Computed values

| Compound | System | Theory | Atomic volume [Å³ per atom] | measured |
|---|---|---|---|---|
| WC-type vanadium carbide | - | TPSS | 9.3 | VC (Fm-3m): volume = 9.14 Å³/atom (diffraction) |
| SC16 gallium arsenide | uniaxial strain ∥ [111]: -4.5% | rSCAN | 20.7 | unstrained GaAs (F-43m): volume = 22.59 Å³/atom (diffraction) |